Computed values

1. TaSn$_2$S$_2$Se$_4$ [P3m1, #156], neutral selenium monovacancy (V$_\text{Se}$) (site 3 of 4), 36-atom cell, from the pure elements: r²SCAN+D3(BJ) formation energy 1.60 eV
2. Ga$_3$Al$_2$N$_2$Sb$_2$P [Cm, #8]: HSE06 calculated band gap 0.00 eV
3. Cs2Pd2CoS4 [Fmmm]: PBEsol+DMFT largest lasting moment of a d shell in the paramagnet 1.142 μB, largest instantaneous moment of a d shell 1.556 μB
4. TiTa$_2$NbC$_4$ [P4mm, #99], molybdenum atom occupying a tantalum lattice site (Mo$_\text{Ta}$) (site 1 of 2), 1 in 8: AM05 (remark: doubtful: it includes the strain energy of another functional's geometry) substitution energy 1.38 eV
5. Ba$_2$BiTaO$_6$ [R$\bar{3}$, #148], nickel atom occupying a bismuth lattice site (Ni$_\text{Bi}$), 1 in 4: PBEsol (remark: doubtful) substitution energy 1.77 eV
6. CoPt2 [I41/amd]: PBEsol+DMFT calculated band gap 0.00 eV
7. Sr2TaN3 [C2/c], (001) surface, 18.7 Å film: r²SCAN+SOC (remark: doubtful: it includes the strain energy of another functional's geometry) surface energy 0.98 J/m²
8. Co$_2$Si$_3$ [P$\bar{3}$m1, #164], (0001) facet, 4.6 Å film: LDA (remark: doubtful: it includes the strain energy of another functional's geometry) surface energy 1.76 J/m²
9. Bi$_2$O$_2$Te [I4/mmm, #139], platinum atom occupying a bismuth lattice site (Pt$_\text{Bi}$), 1 in 10: PBEsol calculated widest gap near the Fermi level 0.801 eV, calculated gap between filled and empty levels 0.000 eV
10. SrPdAgGe$_2$ [I$\bar{4}$m2, #119], cobalt atom occupying a palladium lattice site (Co$_\text{Pd}$), 1 in 5: r2SCAN substitution energy 1.26 eV
11. PdGeS$_3$ [Cmc2$_1$, #36], sheet, 1 layer: PBEsol+DMFT largest lasting moment of a d shell in the paramagnet 0.000 μB, largest instantaneous moment of a d shell 0.837 μB
12. ordered InAs$_{0.5}$Sb$_{0.5}$ [P4/nmm, #129]: HSE06 (remark: doubtful) density of states within about 0.2 eV of the Fermi level 0.297 states/eV per atom
13. Ra2Sn [Fm-3m]: WC density of states within about 0.2 eV of the Fermi level 0.437 states/eV per atom, mean Fermi velocity 1.913 10⁵ m/s
14. V$_3$Al [Cmmm, #65]: r2SCAN lattice constant a 3.069 Å, lattice constant b 4.237 Å, lattice constant c 8.428 Å, density 5.449 g/cm³, mean distance to the nearest neighbour 2.566 Å, shortest distance between two atoms 2.550 Å
15. In$_2$Ga$_3$AsSb$_4$ [Cm, #8], neutral gallium monovacancy (V$_\text{Ga}$) (site 3 of 3), 30-atom cell, from the pure elements: r2SCAN (remark: doubtful) formation energy 2.45 eV
16. Ra$_2$FeTaO$_6$ [Fm$\bar{3}$m, #225], neutral oxygen monovacancy (V$_\text{O}$), 40-atom cell: r²SCAN+rVV10 (remark: not the ground state) net spin moment of the cell 18 μB, largest spin moment on one atom 3.996 μB
17. GeSi$_5$C$_5$Sn [P2, #3]: HSE06 calculated widest gap near the Fermi level 0.770 eV, calculated gap between filled and empty levels 0.770 eV
18. Li$_2$H$_6$PtO$_6$ [P$\bar{3}$, #147], sodium atom occupying a lithium lattice site (Na$_\text{Li}$), 1 in 6: r²SCAN+D3(BJ) lattice constant a 5.370 Å, lattice constant c 4.439 Å, mean distance from the doped site to its 6 nearest neighbours 2.228 Å, change in volume per atom 3.549 %
19. NaSr$_3$Sb$_2$H [Immm, #71], (010) facet, 12.2 Å film: LDA calculated smallest direct gap 0.166 eV
20. Cu$_2$SiTe$_3$ [Cc, #9], (010) facet, 18.7 Å film: HISS calculated band gap 0.48 eV
21. Sb$_8$Se$_5$STe$_6$ [Cm, #8]: r²SCAN+D3(BJ) hole mass (harmonic mean over directions) 0.154 m_e
22. NdSc$_3$O$_8$ [Cm, #8]: PBEsol+U volume 11.4 Å³ per atom
23. ordered Rb<sub>0.5</sub>K<sub>1.5</sub>NaAs [#156], neutral antisite Na on the K sublattice (next to 4 As, 3 K, 3 Na and 1 Rb), 32-site supercell: r²SCAN+D4 calculated widest gap near the Fermi level 0.557 eV, calculated gap between filled and empty levels 0.557 eV
24. enargite-type Cu$_3$PSe$_4$, lead atom occupying a phosphorus lattice site (Pb$_\text{P}$), 1 in 4: HSE06 calculated widest gap near the Fermi level 0.630 eV, calculated gap between filled and empty levels 0.000 eV [experiment: undoped Cu3PSe4 (Pmn21): band gap = 1.4 eV (powder, 295 K, diffuse reflectance)]
25. BaMgAl$_2$Si [Imm2, #44], neutral barium monovacancy (V$_\text{Ba}$), 25-atom cell, from the pure elements: r²SCAN+D3(BJ)-ATM formation energy 3.04 eV
26. AlCu [P21/m], (010) surface, 11.9 Å film: PBEsol calculated band gap 0.00 eV [experiment: bulk AlCu (body-centered orthorhombic): band gap = 0 eV (metallic, no gap)]
27. ordered LaSi$_{0.125}$Ge$_{0.875}$ [Cm, #8]: vdW-DF-C09 (remark: doubtful: it includes the strain energy of another functional's geometry) energy of mixing from LaGe and LaSi in the Cmcm structure 2.551 meV/atom
28. Sr2ZnPBi [P21/m], (010) surface, 6.7 Å film: N12 ionization potential 3.48 eV
29. Zr$_2$O, (010) film, about 8 Å thick, with Sn for the outermost Zr: MS1 work function 4.18 eV
30. 4H-BaRuO3 [P63/mmc], Ca substituting for Ba (site 1 of 2), 1 in 8: r2SCAN lattice constant a 5.705 Å, lattice constant c 9.484 Å, change in volume per atom -1.002 %
31. auricupride (AuCu$_3$), platinum atom occupying a gold lattice site (Pt$_\text{Au}$), 1 in 8: HISS density of states within about 0.4 eV of the Fermi level 0.197 states/eV per atom
32. CaMgS$_2$ [Cmcm, #63], (001) facet, 13.7 Å film: HISS electron affinity 1.46 eV